First-principles data

1. GeNSc2 (#194): HSE06 calculated band gap 0.0 eV
2. Be8Na6O11 (#2): HSE06 calculated band gap 5.3 eV
3. Ca2Cl2S (#164): HSE06 calculated band gap 4.8 eV
4. B3NaS5 (#1): HSE06 calculated band gap 3.4 eV
5. CuZnTe2 (I-42d): HSE06 calculated band gap 0.0 eV
6. elemental phosphorus (#12): DD-RSH-CAM calculated band gap 4.1 eV [expt.: P (A17, Cmce): band gap = 0.3 eV]
7. La3Ni4Si4 (#71): r²SCAN calculated band gap 0.0 eV [expt.: band gap = 0 eV (a metal, no gap)]
8. Ba2O16Zr7 (#148): HSE06 calculated band gap 5.4 eV
9. Mg2P2Sr (#164): HSE06 calculated band gap 2.1 eV
10. rubidium monogermanide (#218): HSE06 calculated band gap 1.6 eV
11. Mg2TeO5 (Cmcm): HSE06 calculated band gap 4.2 eV
12. Ag3PSe4 (#31): DD-r²SCANH with spin-orbit coupling calculated band gap 1.5 eV
13. BeCdN4Si2 (#82): HSE06 calculated band gap 4.4 eV
14. half-Heusler ScAuSn (F-43m): r²SCAN calculated band gap 0.2 eV
15. Co4NiZr5 (#123): r²SCAN calculated band gap 0.0 eV
16. Cu3K3P2 (#166): HSE06 calculated band gap 2.1 eV
17. wurtzite lithium bromide (#186): HSE06 calculated band gap 6.2 eV [expt.: LiBr (Fm-3m): optical gap = 7.2 eV (lowest absorption peak)]
18. Al2Se3 (Cc): evGW0 calculated band gap 3.7 eV [expt.: band gap = 3.1 eV]
19. Al2CS (#122): HSE06 calculated band gap 2.5 eV
20. Ag3GaO8P2 (#12): G0W0 with spin-orbit coupling calculated band gap 3.7 eV
21. OsPS (#14): HSE06 calculated band gap 1.7 eV
22. Li4O5W (#79): HSE06 calculated band gap 4.8 eV [expt.: Li4O5W (P-1): optical gap = 4.12 eV (powder, absorption onset in UV-Vis diffuse reflectance)]
23. half-Heusler BiNiSc: r²SCAN+rVV10 calculated band gap 0.3 eV
24. silicon monoselenide (#62): HSE06 calculated band gap 0.8 eV
25. cristobalite-type boron orthophosphate: HSE06 calculated band gap 9.6 eV
26. stannite CZSiS: HSE06 calculated band gap 2.5 eV [expt.: Cu2ZnSiS4 (orthorhombic, wurtzite-derived, Pmn21): band gap = 3.04 eV]
27. Br2Fe2O5Sr3 (#139): HSE06+D3 calculated band gap 3.7 eV
28. CoC5H5O4NS·3H2O (#4): HSE06 calculated band gap 4.8 eV
29. Hf2MnSi2 (#127): r²SCAN calculated band gap 0.0 eV
30. ordered Hg0.4Cd0.4Zn0.2Te (#119): G0W0 with spin-orbit coupling calculated band gap 0.7 eV
31. InSe3Y (#160): HSE06 calculated band gap 1.5 eV
32. Ba4O10Zr3 (#139): HSE06 calculated band gap 4.7 eV